r²SCAN predicts that Ba2O3Pd [Immm] has a shear modulus G of 47.1 GPa, a modulus of elasticity of 122 GPa, a Poisson ratio (ν) of 0.29, a ρ of 6.78 g/cm3, a bulk modulus of 94.9 GPa and an AU of 0.56.
r²SCAN gives NiPt9Ta2 [P4/mmm] a shear modulus G of 103 GPa, a modulus of elasticity of 274 GPa, a Poisson ratio (ν) of 0.32, a ρ of 19.7 g/cm3, a bulk modulus of 258 GPa and an AU of 0.47.
r²SCAN gives As2Pd8Sn [P-1] a shear modulus G of 40.1 GPa, a modulus of elasticity of 111 GPa, a Poisson ratio (ν) of 0.38, a ρ of 10.7 g/cm3, a bulk modulus of 156 GPa and an AU of 0.51.
r2SCAN+rVV10 gives Nb2TaTe6 [Cm] a shear modulus G of 26.3 GPa, a modulus of elasticity of 65.0 GPa, a Poisson ratio (ν) of 0.23, a ρ of 7.83 g/cm3, a bulk modulus of 36.9 GPa and an AU of 2.0.
r²SCAN gives GaPt2Sc4 [R-3m] a shear modulus G of 39.6 GPa, a modulus of elasticity of 106 GPa, a Poisson ratio (ν) of 0.34, a ρ of 7.67 g/cm3, a bulk modulus of 107 GPa and an AU of 0.25.
r²SCAN predicts that NbO4Yb [C2/c] has a shear modulus G of 65.0 GPa, a modulus of elasticity of 171 GPa, a Poisson ratio (ν) of 0.32, a ρ of 7.67 g/cm3, a bulk modulus of 155 GPa and an AU of 0.87.
r²SCAN predicts that HfPd2Zn [Fm-3m] has a shear modulus G of 33.9 GPa, a modulus of elasticity of 95.3 GPa, a Poisson ratio (ν) of 0.40, a ρ of 11.8 g/cm3, a bulk modulus of 165 GPa and an AU of 2.4.
r²SCAN gives In3Rh2Zr2 [C2/m] a shear modulus G of 38.0 GPa, a modulus of elasticity of 102 GPa, a Poisson ratio (ν) of 0.35, a ρ of 8.74 g/cm3, a bulk modulus of 106 GPa and an AU of 2.0.
r2SCAN+rVV10 gives C12H4B2Br2Cl4 [C2/c] a shear modulus G of 6.3 GPa, a modulus of elasticity of 16.1 GPa, a Poisson ratio (ν) of 0.28, a ρ of 2.24 g/cm3, a bulk modulus of 12.0 GPa and an AU of 1.7.
r²SCAN gives Cu8HfIn3 [R3m] a shear modulus G of 57.6 GPa, a modulus of elasticity of 151 GPa, a Poisson ratio (ν) of 0.31, a ρ of 9.84 g/cm3, a bulk modulus of 132 GPa and an AU of 0.15.
r²SCAN gives NTi4 [Pm-3m] a shear modulus G of 88.8 GPa, a modulus of elasticity of 226 GPa, a Poisson ratio (ν) of 0.27, a ρ of 4.75 g/cm3, a bulk modulus of 164 GPa and an AU of 0.11.
r²SCAN predicts that Cu2RuSc2 [I4/mmm] has a shear modulus G of 59.9 GPa, a modulus of elasticity of 155 GPa, a Poisson ratio (ν) of 0.29, a ρ of 6.81 g/cm3, a bulk modulus of 125 GPa and an AU of 0.03.
r2SCAN+U+rVV10 predicts that (NH4)2CrF5·6H2O [P-3c1] has a shear modulus G of 10.8 GPa, a modulus of elasticity of 28.8 GPa, a Poisson ratio (ν) of 0.34, a ρ of 1.81 g/cm3, a bulk modulus of 29.2 GPa and an AU of 1.5. In the lab, (NH4)2CrF5(H2O)6 (C2/c) shows a density of 1.7 g/cm³ (single crystal).
r2SCAN+U predicts that O6Ta2Ti [P42/mnm] has a shear modulus G of 89.0 GPa, a modulus of elasticity of 232 GPa, a Poisson ratio (ν) of 0.31, a ρ of 7.92 g/cm3, a bulk modulus of 199 GPa and an AU of 1.7.
r²SCAN gives CaF3Rb [Pm-3m] a shear modulus G of 29.7 GPa, a modulus of elasticity of 75.6 GPa, a Poisson ratio (ν) of 0.27, a ρ of 3.44 g/cm3, a bulk modulus of 55.1 GPa and an AU of 0.97. When it is measured, the shear modulus is 27.28 GPa (cubic perovskite, 298 K, Hill average of measured single-crystal elastic constants, ultrasonic pulse), the Poisson's ratio is 0.27 (cubic perovskite, 298 K, Hill average of measured single-crystal elastic constants, ultrasonic pulse), the density is 3.429 g/cm³ (cubic perovskite, 298 K, X-ray density) and the bulk modulus is 50 GPa (295 K, high-pressure neutron powder diffraction).
r²SCAN gives HfO2 [C2/m] a shear modulus G of 55.5 GPa, a modulus of elasticity of 151 GPa, a Poisson ratio (ν) of 0.36, a ρ of 8.04 g/cm3, a bulk modulus of 183 GPa and an AU of 1.6. In the lab, HfO2 (P21/c) shows a shear modulus of 109.2 GPa (powder, sonic resonance at room temperature). In the lab, HfO2 (PbCl2 type, Pnma) shows a bulk modulus of 340 GPa. In the lab, HfO2 (monoclinic, P21/c) shows a Young's modulus of 246 GPa (ceramic, 298 K). In the lab, HfO2 (phase not stated) shows a Poisson's ratio of 0.25 (bulk value) and a density of 10 g/cm³.
r2SCAN+U predicts that MnO6V2 [C2/c] has a shear modulus G of 28.3 GPa, a modulus of elasticity of 72.4 GPa, a Poisson ratio (ν) of 0.28, a ρ of 3.32 g/cm3, a bulk modulus of 53.4 GPa and an AU of 0.37.
r²SCAN predicts that CaCdSn [P-62m] has a shear modulus G of 31.6 GPa, a modulus of elasticity of 77.7 GPa, a Poisson ratio (ν) of 0.23, a ρ of 5.67 g/cm3, a bulk modulus of 47.9 GPa and an AU of 0.05.
r²SCAN gives C2GaNb3 [P63/mmc] a shear modulus G of 139 GPa, a modulus of elasticity of 345 GPa, a Poisson ratio (ν) of 0.24, a ρ of 7.73 g/cm3, a bulk modulus of 219 GPa and an AU of 0.11.
r²SCAN gives La7NiPt4 [Cm] a shear modulus G of 14.0 GPa, a modulus of elasticity of 38.8 GPa, a Poisson ratio (ν) of 0.38, a ρ of 8.60 g/cm3, a bulk modulus of 54.3 GPa and an AU of 1.7.
r²SCAN gives HfNi4P2 [P42/mnm] a shear modulus G of 86.2 GPa, a modulus of elasticity of 228 GPa, a Poisson ratio (ν) of 0.32, a ρ of 9.46 g/cm3, a bulk modulus of 215 GPa and an AU of 0.14.
r²SCAN predicts that O15Pd4Sr7 [Pc] has a shear modulus G of 48.9 GPa, a modulus of elasticity of 127 GPa, a Poisson ratio (ν) of 0.30, a ρ of 5.80 g/cm3, a bulk modulus of 106 GPa and an AU of 0.39.
r²SCAN predicts that B3FeTa [Cmcm] has a shear modulus G of 213 GPa, a modulus of elasticity of 505 GPa, a Poisson ratio (ν) of 0.19, a ρ of 10.2 g/cm3, a bulk modulus of 268 GPa and an AU of 0.09.
r²SCAN predicts that Au3InSb2 [I4/mmm] has a shear modulus G of 16.0 GPa, a modulus of elasticity of 45.0 GPa, a Poisson ratio (ν) of 0.41, a ρ of 11.3 g/cm3, a bulk modulus of 77.7 GPa and an AU of 11.